Simulation summary

formula, space group, theory, result, measured
TiTaCo, Fmmm, DFT-r2SCAN, modulus of the Ti atomic spin moment with SO coupling 0.24 μ_B; net spin moment μS from a spin-orbit calculation 0.19 μB per formula unit, -
KTaS4, C2/c, r2SCAN+rVV10, rigidity modulus 10.7 GPa; Young's modulus 27.1 GPa; Poisson ratio 0.26; crystal density 3.75 g cm⁻³; bulk modulus of elasticity 15.5 GPa; universal elastic anisotropy index 5.0, -
Cs2BaPbSb2, Pmc2_1, r2SCAN+rVV10, Pb 6p electron count per atom (filled states) 2.5; Sb 5s electron count per atom (filled states) 1.7; Sb 5s-band center vs. VBM (occupied states) -8.17 eV; Sb 5p electron count per atom (filled states) 4.3; Sb 5p-band center vs. VBM (occupied states) -1.32 eV, -
Mn2Co3Zn, Cmmm, DFT-r2SCAN, spectral position of the reflectivity minimum 610 nm; reflectance at the dip minimum 47 %, -
KScHBP2O9, P-1, DFT-r2SCAN, bulk modulus B0 58 GPa, -
RbTlWS4, P2_1/m, r2SCAN+rVV10, energy spacing of the two uppermost valence bands 0.02 eV, -
Ca2YbRuO6, P21/c, DFT-r2SCAN, V/N 12.5 Å³ per atom, -
CrPd5Au6, Immm, DFT-r2SCAN, maximum sphere-projected spin moment 3.68 μ_B, -
V2CoPt, P4/mmm, DFT-r2SCAN, interband ε2 at 0.5 eV 24; interband ε2 at 0.75 eV 40; interband ε2 at 1 eV 43; interband ε2 at 1.25 eV 46; interband ε2 at 1.5 eV 45; interband ε2 at 2 eV 33, -
TiFe3, Cmcm, DFT-r2SCAN, average Bader charge of Ti 1.22 e; average Bader charge of Fe -0.41 e, -
CsLaMgTe3, Cmcm, r2SCAN+rVV10, abs(CQ) for La 24.6 MHz; highest nuclear quadrupole resonance frequency of lanthanum 5.23 MHz; EFG Vzz (Mg) -1.05 ×10²¹ V/m²; asymmetry parameter η of the Mg EFG tensor 0.00; abs(CQ) for Mg 5.03 MHz; highest nuclear quadrupole resonance frequency of magnesium 1.51 MHz, -
AgPd3Se6, P21/m, DFT-r2SCAN, "unscreened plasma frequency 1.54 eV; vF,rms 2.89 ×10⁵ m/s; product of electrical resistivity ρ and carrier mean free path λ 62.1 ×10⁻¹⁶ Ω m²; lowest free-carrier plasma energy 0.50 eV; largest intraband plasma frequency 2.35 eV; ρλ product along the best axis 28.0 ×10⁻¹⁶ Ω m²", -
MnZr2S4, Cm, DFT-r2SCAN, average Bader volume per Mn atom 13.0 Å³; average Bader volume per Zr atom 13.1 Å³; average Bader volume per S atom 26.7 Å³, -
Ba4RhGa3, Pmm2, DFT-r2SCAN, Ba 5p electron count per atom (filled states) 5.9; EF-referenced center of mass of the occupied Ba 5p partial DOS -14.16 eV; Rh 4d electron count per atom (filled states) 8.7; EF-referenced center of mass of the occupied Rh 4d partial DOS -1.94 eV; Ga 4s electron count per atom (filled states) 1.4; EF-referenced center of mass of the occupied Ga 4s partial DOS -5.99 eV, -
SrNpTiO6, P-31c, DFT-r2SCAN, magnetization M 0.11 μB per atom, -
Cu2AuZn2, C2/m, DFT-r2SCAN, volume-specific absorption cross-section σ_abs/V of a small sphere in H₂O (400–700 nm) 22 μm²/μm³; volume-specific absorption cross-section σ_abs/V of a small sphere in H₂O (700–1350 nm) 1.3 μm²/μm³, -
C10H6Br4Cl2HgN2, P-4b2, r2SCAN+rVV10, V/N 15.1 Å³ per atom, -
CaGe2NbO7, C2, DFT-r2SCAN, distance to the convex hull 105 meV per atom; E_coh per atom 5.66 eV per atom; crystal density 4.50 g cm⁻³, -
LaGe, Pnma, DFT-r2SCAN, maximum sphere-projected spin moment 0.07 μ_B, -
Y2MgZrO6, P2_1/c, DFT-r2SCAN, "DOS effective mass md* of the conduction band 1.4 m_0; effective density of states for electrons at T = 300 K 4.2e+19 cm^-3; splitting between the lowest and second-lowest conduction bands 0.19 eV; valence-band hole effective mass 2.7 m_0; m*_DOS,h 3.9 m_0; Nv at 300 K 1.9e+20 cm^-3", -
Mn(NH3)2I2, C2/m, r2SCAN+U+rVV10, V/N 15.1 Å³ per atom, -
Rb2HgGeO4, I-4, DFT-r2SCAN, ΔHf -1.50 eV per atom, -
NaPaN2, R-3m, DFT-r2SCAN, calculated minimum direct band gap with spin-orbit coupling 2.31 eV, -
LaPt2P2, P4/nmm, DFT-r2SCAN, 450 nm reflectance 42 %; 550 nm reflectance 41 %; 633 nm reflectance 46 %; 650 nm reflectance 46 %, -
Sr3Pt4Ge2, C2/m, DFT-r2SCAN, volume-specific absorption cross-section σ_abs/V of a small sphere in H₂O (400–700 nm) 20 μm²/μm³; volume-specific absorption cross-section σ_abs/V of a small sphere in H₂O (700–1350 nm) 6.5 μm²/μm³, -
K4SbBr, C2/c, r2SCAN+rVV10, abs(CQ) for Br 3.50 MHz; highest nuclear quadrupole resonance frequency of bromine 1.77 MHz, -
Cu3(P2O7)2, P-1, DFT-r2SCAN, calculated min. direct gap 0.61 eV, -
La3Ag2Sn4, C2/m, DFT-r2SCAN, La 5d electron count per atom (filled states) 2.2; EF-referenced center of mass of the occupied La 5d partial DOS -2.11 eV; La 4f electron count per atom (filled states) 0.1; EF-referenced center of mass of the occupied La 4f partial DOS -1.59 eV; Ag 4d electron count per atom (filled states) 9.8; EF-referenced center of mass of the occupied Ag 4d partial DOS -5.23 eV, -
NaCoInF6, P-31c, DFT-HSE06, calculated min. direct gap 4.42 eV, -
Ti2VAlC, P4/mmm, DFT-r2SCAN, Re εr at 633 nm wavelength 10; ε″(633 nm) 21, -
Se, P3_221, r2SCAN+rVV10, V/N 28.2 Å³ per atom, "Se (P21/c): volume = 29.25 Å³/atom (150 K, diffraction)"
Zr3GaCN, P-3m1, DFT-r2SCAN, stiffness matrix element C11 321 GPa; stiffness matrix element C12 91.0 GPa; stiffness matrix element C13 99.5 GPa; stiffness matrix element C33 274 GPa; stiffness matrix element C44 111 GPa; stiffness matrix element C14 5.2 GPa, -